{"formula": "Y3Fe5O12", "sg": "Ia-3d", "xc": "PBE+U", "K0 [GPa]": 146, "experiment": "bulk modulus 163.97 GPa (garnet, cubic, 293 K, adiabatic, from single-crystal elastic constants, ultrasonic pulse)"}
{"formula": "MnNi intermetallic", "sg": "No. 123", "xc": "r²SCAN", "magnetic moment [Bohr magnetons per atom]": 2.4}
{"formula": "Na6Si3OS8", "sg": "No. 14", "case": "r2SCAN-optimized structure", "xc": "LC-ωPBE", "calculated Eg [eV]": 9.8, "experiment": "Na6Si3OS8 (monoclinic): band gap 3.57 eV"}
{"formula": "CsCl-type GdRh", "xc": "HSEsol", "magnetic moment [Bohr magnetons per atom]": 3.5, "experiment": "GdRh (phase not stated): saturation moment per atom 3.3 μB (4.2 K)"}
{"formula": "cadmium oxide CdO", "sg": "No. 225", "xc": "HSEsol", "lattice parameter a [angstrom]": 4.656, "experiment": "a = 4.695 Å (rock salt, X-ray diffraction)"}
{"formula": "bismuth iron oxide Bi2Fe4O9", "sg": "No. 55", "xc": "vdW-DF2", "remark": "in its own antiferromagnetic order", "magnetic moment [Bohr magnetons per atom]": 0.0}
{"formula": "calcium nitride Ca2N", "sg": "No. 166", "xc": "r²SCAN, Reuss's bound, as under hydrostatic pressure", "K0 [GPa]": 34, "experiment": "bulk modulus 45 GPa (synchrotron powder XRD in a diamond-anvil cell at room temperature)"}
{"formula": "tetragonal zircon BiVO4", "sg": "No. 141", "xc": "r²SCAN+rVV10", "cohesive energy [eV/atom]": 5.30}
{"formula": "hexagonal GeO2", "xc": "B3LYP", "average volume per atom [Å³ per atom]": 15, "experiment": "volume 13.54 Å³/atom (298 K, diffraction)"}
{"formula": "beta-PbO2", "sg": "No. 136", "xc": "r²SCAN", "ΔEf [eV/atom]": -0.9, "experiment": "formation enthalpy -277 kJ/mol (tetragonal)"}
{"formula": "rock-salt RbI", "xc": "vdW-DF2", "average volume per atom [Å³ per atom]": 52, "experiment": "volume 49.21 Å³/atom (diffraction)"}
{"formula": "Eu2ZnGe2OS6", "sg": "No. 113", "xc": "revPBE", "lattice parameter a [angstrom]": 9.553, "length of lattice vector c [angstrom]": 6.262, "experiment": "a = 9.397, c = 6.159 Å (powder XRD)"}
{"formula": "MnP-type PtSi", "xc": "AM05", "average volume per atom [Å³ per atom]": 15, "experiment": "volume 14.95 Å³/atom (diffraction)"}
{"formula": "strontium bismuth oxide SrBi2O6", "sg": "No. 162", "xc": "LAK", "lattice parameter a [angstrom]": 5.631, "length of lattice vector c [angstrom]": 5.340, "experiment": "a = 5.541, c = 5.34 Å (diffraction)"}
{"formula": "A15 V3Si", "xc": "HSEsol", "spin magnetic moment μS on the vanadium atom [μ_B]": 0.20}
{"formula": "NaCl-type LaTe", "xc": "LDA", "elastic stiffness coefficient c33 [GPa]": 173, "elastic stiffness coefficient c44 [GPa]": 8.2, "elastic stiffness coefficient c66 [GPa]": 8.2}
{"formula": "Na2ZnSn2S6", "sg": "Fdd2", "xc": "HSEsol", "average volume per atom [Å³ per atom]": 25, "experiment": "volume 25.28 Å³/atom (293 K, diffraction)"}
{"formula": "rock-salt YSb", "sg": "No. 225", "xc": "revPBE", "elastic stiffness coefficient c33 [GPa]": 136, "elastic stiffness coefficient c44 [GPa]": 23.3, "elastic stiffness coefficient c66 [GPa]": 23.3}
{"formula": "gamma-CuI", "sg": "No. 216", "xc": "HSEsol", "ω_max(Γ) with LO-TO splitting [cm⁻¹]": 152, "ωLO(Γ) [cm⁻¹]": 152, "experiment": "zone-centre LO phonon 147 cm⁻¹ (zinc blende, 190 K, Raman)"}
{"formula": "hcp Re", "sg": "No. 194", "xc": "PBEsol", "modulus of elasticity in shear (isotropic) [GPa]": 189, "isotropic Young's modulus [GPa]": 489, "polycrystalline Poisson's ratio ν": 0.293, "elastic stiffness coefficient c11 [GPa]": 657, "elastic stiffness coefficient c12 [GPa]": 291, "elastic stiffness coefficient c13 [GPa]": 232, "experiment": "shear modulus 179 GPa (polycrystal, 293 K), Young's modulus 460 GPa (hcp, 293 K, in tension), Poisson's ratio 0.26 (hcp), C11 616 GPa (hcp), C12 270 GPa (single crystal, 298 K), C13 206 GPa (single crystal, 298 K, adiabatic)"}
{"formula": "matlockite-type BaClF", "xc": "BLYP", "average volume per atom [Å³ per atom]": 25, "experiment": "volume 23.56 Å³/atom (diffraction)"}
{"formula": "cubic BaSnO3", "sg": "Pm-3m", "xc": "vdW-DF-cx", "ΔEf [eV/atom]": -2.4}
{"formula": "beta-LiGaO2", "xc": "SCAN", "lattice parameter a [angstrom]": 5.386, "cell length b [angstrom]": 6.348, "length of lattice vector c [angstrom]": 5.001, "experiment": "a = 5.406, b = 6.38, c = 5.013 Å (beta, orthorhombic, Pna2_1 setting, X-ray powder diffraction, on the paper's own axes)"}
{"formula": "antifluorite Mg2Pb", "xc": "r²SCAN+D3", "K0 [GPa]": 44, "experiment": "bulk modulus 38.6 GPa"}
{"formula": "barium silver germanide Ba4Ag3Ge20", "sg": "No. 223", "xc": "r²SCAN0", "remark": "perhaps far from converged in the k-mesh", "Debye temperature (ΘD) [K]": 235, "experiment": "Debye temperature 323 K (type-I clathrate, calorimetric, heat capacity)"}
{"formula": "pyrite-type PtAs2", "xc": "PBEsol", "calculated Eg [eV]": 0.2, "experiment": "band gap 0.8 eV (polycrystal, thermal gap, approximate, sintered sample, from 700-1000 K data, resistivity vs temperature)"}
{"formula": "Nb3Au intermetallic", "sg": "No. 223", "xc": "r²SCAN", "ΔEf [eV/atom]": -0.1}
{"formula": "orpiment (As2S3)", "sg": "P21/c", "xc": "optB88-vdW", "ΔEf [eV/atom]": -0.2, "experiment": "formation enthalpy -85.8 kJ/mol (α, orpiment, 298.15 K)"}
{"formula": "full-Heusler Cu2MnIn", "xc": "optB86b-vdW", "spin magnetic moment μS on the manganese atom [μ_B]": 3.57}
{"formula": "potassium tantalum oxide KTaO3", "sg": "No. 221", "xc": "HSE06, corrected for spin-orbit coupling", "calculated Eg (direct) [eV]": 4.02, "experiment": "smallest direct gap 4.35 eV (single crystal, spectroscopic ellipsometry)"}
{"formula": "rock-salt SmTe", "case": "4f in valence", "xc": "HSE06", "average volume per atom [Å³ per atom]": 37}
{"formula": "Pt2Al3 intermetallic", "sg": "No. 164", "xc": "r²SCAN+rVV10", "ΔEf [eV/atom]": -1.1, "experiment": "formation enthalpy -475 kJ/mol (quoted from the de Boer and Pretorius compilations)"}